Q: What does SevenNet-l3i5 (machine-learned potential) give for GeNi3RuSi3 in Pm, #6?
A: The K0 is 178 GPa.

Q: What does PBE+D3(BJ) give for 2H β-GaSe?
A: The K0 is 31 GPa.
In experiments on GaSe (P-6m2), the bulk modulus is 34 GPa (give or take 2, by compression).

Task: estimate the GFN1-xTB (tight binding) result for Al2As5Ga4P in P3m1, #156.
Answer: K0 61 GPa

Task: estimate the SevenNet-0 (machine-learned potential) result for Co2NiRuSi8 in Cm, #8 (remark: doubtful: it relaxed to a cell whose proportions differ from the given one's by over 8%).
Answer: K0 149 GPa

Q: What does MACE-MPA-0 (machine-learned potential) give for HfMg4O8Sn in P2/m, #10?
A: The K0 is 143 GPa.

Task: estimate the PET-OMat-S (machine-learned potential) result for GeNi3Pt3Si2 in P-6, #174.
Answer: K0 191 GPa

Task: estimate the PBE result for AlAsGa2P2 in P3m1, #156 (in the In2AlP2As lattice).
Answer: K0 32 GPa

Task: estimate the MACE-MPA-0+D3(BJ) (machine-learned potential) result for ε-InSe in P-6m2, #187.
Answer: K0 27 GPa
Experiment gives InSe (3-layer polytype, R3m) a bulk modulus of 24 GPa (single crystal, single-crystal X-ray diffraction under pressure).

Q: What does MACE-MPA-0+D3(BJ) (machine-learned potential) give for InGaS2 in P3m1?
A: The K0 is 30 GPa.

Task: estimate the PET-OMat-S (machine-learned potential) result for In2N7Sc5 in I-4m2, #119.
Answer: K0 131 GPa

Task: estimate the SevenNet-l3i5 (machine-learned potential) result for Gd2SeP in R-3m.
Answer: K0 69 GPa

Task: estimate the PW91 result for cubic perovskite O3PbTi (in the BaTiO3 lattice).
Answer: K0 144 GPa
When unstrained O3PbTi (P4mm) is measured, the bulk modulus is 81.56 GPa.